Computed values

According to r2SCAN meta-GGA, Ca2CdO3 (#71) has a volume of 14 Å³ per atom.
At the DFT (PBEsol) level, ZrTa3Ga2 (#42) shows a volume of 17 Å³ per atom.
At the r2SCAN+D3(BJ)-ATM+SOC level, Ti3Nb (Cmcm) shows a volume of 17 Å³ per atom.
At the HSE06 hybrid DFT level, Cu2MgSiSeSTe2 (#8) shows a volume of 24 Å³ per atom.
At the HSE06 hybrid DFT level, TaWMoN3 (R3) shows a volume of 10 Å³ per atom.
At the DFT (PBEsol) level, SbPSe (#71) shows a volume of 22 Å³ per atom.
At the r2SCAN meta-GGA level, AuInSe4 (C2/m) shows a volume of 25 Å³ per atom.
According to HSE06 hybrid DFT, LiPtH (P4/mmm) has a volume of 10 Å³ per atom.
At the optB88-vdW level, Sc2PO (#166) shows a volume of 15 Å³ per atom.
According to PBEsol+U, ZnAl2Se4 (#111) has a volume of 23 Å³ per atom. When ZnAl2Se4 (I-4) is measured, the volume is 23.58 Å³/atom (diffraction).
At the DFT (PBEsol) level, Zn3SnSeTe3 (P4/mmm) shows a volume of 24 Å³ per atom.
At the MACE-MPA-0 (machine-learned potential) level, Ga2Al2B2Sb3P3 (#5) shows a volume of 21 Å³ per atom.